Simulation summary

NiH (0 0 1) in Fm-3m (9.3 Å film) was studied in WC (remark: doubtful: it includes the strain energy of another functional's geometry), where its surface energy γ equals 1.59 J/m^2.
ZnMg₄O₅ (1 0 0) in C2/m (17.2 Å film) was studied in DFT-PBEsol, where its surface energy γ equals 3.08 J/m^2.
CuLaOSe in P4/nmm was studied in hybrid DFT (HSE06), where its calculated VBM–CBM gap equals 2.77 eV. In the lab, it shows a band gap of 2.8 eV (powder, diffuse reflectance absorption edge).
Within PW91, TiHfSi₂ (1 1 0) in P2₁/m (9.0 Å film) is found to have an E_vac − EF of 3.09 eV.
A neutral Se-site vacancy (V_Se) (site 2 of 5) in Cd₆SSe₅ in Cm (24-atom cell, from the pure elements) was studied in PBEsol+D3(BJ) (remark: doubtful: it includes the strain energy of another functional's geometry), where its E_f equals 3.60 eV.
Within WC, ZnMgO₂ in P3m1 is found to have a calculated minimum direct band gap of 1.675 eV. In experiments on ZnMgO2 (alloy, P63mc), the band gap is 4.5 eV (film).
A neutral O-site vacancy (V_O) (next to 2 Ta) in NbTaK₂O₆ in P4/mmm (30-atom cell, from the pure elements) was studied in MACE-MPA-0 (machine-learned potential), where its E_f equals 5.10 eV.
Ga substituting for Si (Ga_Si) (next to 6 Co, 1 Ir and 6 Si) in IrCo₃Si₄ in R3 (1 in 16) was studied in DFT-PBE, where its calculated energy gap between occupied and unoccupied states equals 0.000 eV.
Te substituting for P (Te_P) in Ru₂LaP₂ in I4/mmm (1 in 10) was studied in DFT-PBEsol, where its substitutional energy equals 1.75 eV.
NaLiCuW2O8 in P1 was studied in LDA+U (remark: doubtful), where its direction-averaged hole mass mh (harmonic mean) equals 1.213 m0.
Within DFT-PBE, Ag₂LiGe (1 1 0) in Fm-3m (6.8 Å film) is found to have a surface energy γ of 0.70 J/m^2.
Within DFT-PBEsol, Hf₆CN₅ (1 0 0) in C2/m (13.5 Å film) is found to have a surface energy γ of 1.56 J/m^2.